DFT results

Formula, Space group, System, Method, V/N [Å3/atom], experiment
zirconium platinum phosphide (Zr3Pt4P4), "I-42m, #121", -, PBEsol, 19.0, -
cesium barium lead telluride (Cs2BaPb2Te4), "C2/m, #12", -, HSE06, 45.2, -
TiZnCu2S2Se2, "P1, #1", -, r2SCAN, 20.3, -
CeN, Fm-3m, -0.5% biaxial strain in the (111) plane, MACE-MPA-0 (machine-learned potential), 16.0, unstrained CeN (Fm-3m): volume 15.73 Å³/atom (diffraction)
AuZn5 intermetallic, "P21/m, #11", -, PBEsol, 14.6, -
ordered Sr0.75Ca0.25Ag2, "C2, #5", at 0.5 GPa, r2SCAN, 24.7, -
hexagonal NiSrO3, -, +3% axial strain in the [1-100] direction, r2SCAN, 12.1, -
CaRb2Se2O8, "R-3m, #166", (0001) plane strained biaxially by -2.25%, HSE06, 15.5, -
barium zirconium lead oxide (BaZrPb2O6), "P4mm, #99", -, HSE06, 15.0, -
Be5Cd3S4Se4, "P3m1, #156", at 8 GPa, PBEsol, 17.4, -
molybdenum oxide (MoO3), "Cmcm, #63", (100) plane strained biaxially by +0.8%, rev-vdW-DF2, 12.9, "unstrained MoO3 (Pnma): volume 12.68 Å³/atom (293 K, diffraction)"
hafnium zirconium nitride (Hf4ZrN4), "I4/m, #87", (001) plane strained biaxially by -0.5%, PBEsol, 12.7, -
MgYPd, P63/mmc, -, PET-OMat-S (machine-learned potential), 21.9, -
CdSnZn2O4, P2/m, -, MACE-MPA-0 (machine-learned potential), 12.6, -
NiAs-type ScTe, "P63/mmc, #194", (10-10) plane strained biaxially by -0.5%, r2SCAN, 25.6, -
Sn2GeSi5, Imm2, -, PBEsol, 23.7, -